Within r2SCAN meta-GGA, CoHfSi in Pnma is found to have an average volume per atom of 14.2 Å³/atom.

TaAg3Pt in Cm was studied in DFT (PBEsol), where its average volume per atom equals 16.3 Å³/atom.

Within PET-OMat-S (machine-learned potential), Fe2KSe3 in Cmcm is found to have an average volume per atom of 25.3 Å³/atom.

Ti2Pd in Fmmm was studied in r2SCAN meta-GGA, where its average volume per atom equals 15.9 Å³/atom. Experiment gives Ti2Pd (I4/mmm) a volume of 16.00 Å³/atom (diffraction).

AgSbHF5 in I4mm was studied in r2SCAN meta-GGA, where its average volume per atom equals 17.9 Å³/atom.

Within PET-OMat-S (machine-learned potential), Mn3Fe6CoNi5 in Cm is found to have an average volume per atom of 10.8 Å³/atom.

In3Se in C2/m was studied in r2SCAN meta-GGA, where its average volume per atom equals 26.7 Å³/atom.

TbOCl in P4/nmm was studied in r2SCAN meta-GGA, where its average volume per atom equals 17.2 Å³/atom.

Y4LuP5 in I4/m was studied in MACE-MPA-0 (machine-learned potential), where its average volume per atom equals 22.4 Å³/atom.

Within MACE-MPA-0 (machine-learned potential), Ba3In2O5Te in P4/mmm is found to have an average volume per atom of 20.4 Å³/atom.

Within DFT (PBEsol), W4V4Hf in Imm2 is found to have an average volume per atom of 15.0 Å³/atom.

Zn2HgTe3 in Cc was studied in MACE-MPA-0 (machine-learned potential), where its average volume per atom equals 32.0 Å³/atom.

Ga5PAs4 in I-4m2 was studied in DFT (PBEsol), where its average volume per atom equals 22.1 Å³/atom.

Within r2SCAN+rVV10, SnNbY in P4/nmm is found to have an average volume per atom of 23.8 Å³/atom.

ZnO2 (zinc peroxide) in Fm-3m was studied in r2SCAN meta-GGA, where its average volume per atom equals 9.7 Å³/atom.

Within r2SCAN meta-GGA, Bi2ScCa in R-3m is found to have an average volume per atom of 30.5 Å³/atom.